We ran r²SCAN on orthorhombic MoKO3 (Cmmm, #65) and found that its theoretical energy gap is 0.00 eV.
When Ag2Ti4O9 (P-1) is calculated with PBEsol, the B_0 is 77 GPa.
When ScAlN2 (R-3m) is calculated with HSE06, the theoretical E_g (direct) is 3.88 eV.
In the lab, Zn2MgO3 (alloy, P63mc) shows a band gap of 3.99 eV (film, optical transmission). When monoclinic Zn2MgO3 (Cc, #9) is calculated with r²SCAN, the theoretical energy gap is 2.14 eV.